Computed values

## Ga2AsSb (space group P3m1), +2.4% uniaxial strain along [11-20], other dimensions held
DFT (r2SCAN) results
average nearest-neighbour interatomic distance: 2.535 Å
d_min(Ga–first shell): 2.470 Å
maximum first-shell bond length around gallium: 2.680 Å

## Ta2Nb3HfC6 (space group P3m1)
DFT (r2SCAN) results
electron-phonon resistivity at 300 K: 31.6 micro-ohm cm

## HgCd2S2Se (space group I-4m2)
DFT (LDA) results
softest optical mode frequency at q = 0 (negative if unstable): 32.55 cm⁻¹

## Zn2Pb2BiAsSb2 (space group P1)
vdW-DF-C09 results
DOS within ~0.4 eV of E_F: 0.211 states/eV per atom
ΔH_mix relative to ZnPbAsSb (Cc) and ZnPbBiSb (Cc): 3.218 meV/atom

## MgCu2HfTe4 (space group I-42m), -3% biaxial strain in the (001) plane, other dimensions held
DFT (r2SCAN) results
remark: doubtful
ε_∞ (isotropic average): 9.030
mean long-wavelength refractive index: 3.005

## ordered Ga0.25Al0.75P0.75Sb0.25 (space group Cm), ε_[010] = -1%, uniaxial
DFT-PBEsol results
atomic volume: 22.2 Å³ per atom

## BaBi2Al2O7 (space group R32), +1.5% biaxial strain parallel to (0001)
MACE-MPA-0 (machine-learned potential) results
E_strain: 3.297 meV/atom
average in-plane stress (σ_xx + σ_yy)/2 (tensile > 0): 1.875 GPa

## ordered Ga0.5Al0.5N (space group R-3m), pressure: 4.5 GPa
DFT (r2SCAN) results
atomic volume: 8.7 Å³ per atom

## Ti5WZn2 (space group I4/mmm)
r²SCAN+SOC results
formation enthalpy: -0.10 eV atom⁻¹

## SrFe2O6 (space group P-31m), same cell size and shape as SrRu2O6
hybrid DFT (HSE06) results
max. atomic spin moment m_s: 3.190 Bohr magnetons

## antiperovskite La3InO (space group Pm-3m), +2.25% uniaxial strain along [110]
SevenNet-l3i5 (machine-learned potential) results
softest optical mode frequency at q = 0 (negative if unstable): 26.65 cm⁻¹

## TiPtZn (space group P4mm)
hybrid DFT (HSE06) results
atomic volume: 15.0 Å³ per atom

## 3C-GaP
AFQMC results
cohesive energy: 3.762 eV atom⁻¹
experimental value: cohesive energy = 174 kcal/mol, or 3.77 eV per atom (zincblende)

## ZrSnSe2Te2 (space group P3m1), on the lattice of ZrTiSe2Te2
vdW-DF2 results
DOS within ~0.2 eV of E_F: 0.402 states/eV per atom

## SnPbGe2Si8 (space group P1), -1.2% biaxial strain parallel to (010)
DFT (r2SCAN) results
atomic volume: 22.5 Å³ per atom

## AsSe2S3F (space group P1)
BEEF-vdW results
remark: doubtful: it relaxed to a cell whose proportions differ from the given one's by over 8%
formation enthalpy: -0.40 eV atom⁻¹

## ScZrMo4 (space group F-43m)
DFT-PBEsol results
Drude plasma energy ħω_p averaged over directions: 4.970 eV
directionally averaged resistivity–mean free path product: 10.39 10⁻¹⁶ Ω m²
Poisson's ratio (Voigt–Reuss–Hill average): 0.351
isotropic aggregate V_P: 5.765 km/s
transverse wave speed c_T in a polycrystalline solid: 2.760 km/s
θ_D from elastic constants: 354.6 K

## RuCuP (space group F-43m)
DFT (r2SCAN) results
mass per unit volume: 8.076 g/cm3
average nearest-neighbour interatomic distance: 2.355 Å
unit-cell edge length a: 5.439 Å
⟨d_NN⟩ (Cu site, 4-fold coordination): 2.355 Å

## TiAg (space group Pmma), under biaxial strain of +2.4% in the (010) plane, other dimensions fixed
LAK results
DOS within ~0.2 eV of E_F: 0.715 states/eV per atom
average Fermi velocity: 3.983 10⁵ m/s
spin polarisation near the Fermi level: 0.18 %
max. atomic spin moment m_s: 1.060 Bohr magnetons

## YNbO4 (space group F-43m)
WC results
calculated VBM–CBM gap: 4.76 eV
experimental value: YNbO4 (monoclinic fergusonite, C2/c): band gap = 4.55 eV (powder, UV-vis diffuse reflectance)

## TaNbMn (space group Imma)
DFT-PBEsol results
softest optical mode frequency at q = 0 (negative if unstable): 75.88 cm⁻¹

## FeNi2Cu (space group P4/mmm), same cell size and shape as FePd2Cu
DFT-PBEsol results
remark: without LO-TO splitting
ω_max(Γ): 201 cm⁻¹

## K2CaSn2S4 (space group C2/m), +1.2% biaxial strain parallel to (100)
DFT-PBEsol results
remark: doubtful
static relative permittivity: 14.1

## Pb3Ge3S2Se2Te2 (space group Cm), on the lattice of Sn3Ge3S2Se2Te2
DFT (r2SCAN) results
remark: doubtful: it relaxed to a cell whose proportions differ from the given one's by over 8%
calculated VBM–CBM gap: 0.74 eV